Computed values

Task: estimate the HSE06 result for Li2MgZrO4 in I-4m2.
Answer: calculated E_gap 4.71 eV

Q: What does HSE06 give for Sn3SrS4 in R-3m?
A: The calculated E_gap is 0.61 eV.

Task: estimate the HSE06 with spin-orbit coupling result for SiS (silicon(II) sulfide) in Cmc21.
Answer: calculated E_gap 0.83 eV

Task: estimate the DD-RSH-CAM result for Ca2MgSi2O7 in P-421m.
Answer: calculated E_gap 8.61 eV
In experiments on Ca2MgSi2O7 (P-421m), the optical gap is 7.0 eV (roughly, between 10 K and room temperature, from the excitation spectra of Eu²⁺).

Q: What does HSE06 give for LaKI4 in P2/m?
A: The calculated E_gap is 3.59 eV.

Task: estimate the DD-RSH-CAM with spin-orbit coupling result for Al2CuAgO4 in P-6m2.
Answer: calculated E_gap 3.10 eV

Task: estimate the evGW0 result for CuNa5I4 in I4/mmm.
Answer: calculated E_gap 2.94 eV

Q: What does HSE06 give for Cu2Ca5N4 in P4/ncc?
A: The calculated E_gap is 1.20 eV.

Q: What does DD-r2SCANH with spin-orbit coupling give for Ca2BiO6As in Cmc21?
A: The calculated E_gap is 5.37 eV.

Task: estimate the r2SCAN+rVV10 result for In4CdSb4Se in R3m.
Answer: calculated E_gap 0.05 eV

Task: estimate the r2SCAN+rVV10 result for MgPt2Ge in Cmcm.
Answer: calculated E_gap 0.00 eV

Q: What does HSE06 give for CdZn4Se5 in I-4?
A: The calculated E_gap is 2.24 eV.
Experiment gives Cd0.2Zn0.8Se (alloy, zincblende, F-43m) a band gap of 2.37 eV (film, 300 K, spectroscopic ellipsometry).

Q: What does r2SCAN give for PrGeH in Cmcm (remark: 4f levels left out)?
A: The calculated E_gap is 0.00 eV.

Q: What does HSE06 with spin-orbit coupling give for chalcopyrite lithium aluminum ditelluride?
A: The calculated E_gap is 2.88 eV.

Task: estimate the HSE06 result for TeSe in P1.
Answer: calculated E_gap 1.02 eV
In experiments on Se0.5Te0.5 (alloy, P3121), the optical gap is 0.75 eV (approximate, nominal composition, optical absorption).

Q: What does HSE06 give for BaSe3 (barium triselenide) in P-421m?
A: The calculated E_gap is 1.91 eV.
Experimentally, it has a band gap of 1.6 eV (powder, optical absorption edge).

Q: What does HSE06 give for Pb3(AsO4)2 (lead orthoarsenate) in P21/c?
A: The calculated E_gap is 4.71 eV.

Q: What does G0W0 with spin-orbit coupling give for Lu2O2S (lutetium oxysulphide) in P-3m1?
A: The calculated E_gap is 4.68 eV.
In the lab, it shows an optical gap of 4.48 eV (at an unstated temperature, by diffuse reflectance, on a powder).

Task: estimate the B3LYP result for CuMg2GaS4 in Pmn21.
Answer: calculated E_gap 3.25 eV

Q: What does HSE06 give for ZnCd2MgSe4 in I-4?
A: The calculated E_gap is 2.23 eV.

Q: What does HSE06 give for Ba3SbBO3 in P63/mmc?
A: The calculated E_gap is 2.35 eV.

Task: estimate the HSE06 result for Zn2AgBO4 in I-42m.
Answer: calculated E_gap 2.08 eV

Task: estimate the r2SCAN result for Ba4O3 in R-3m.
Answer: calculated E_gap 0.00 eV

Task: estimate the G0W0 with spin-orbit coupling result for Ta2Sn3CdO9 in Cm.
Answer: calculated E_gap 3.51 eV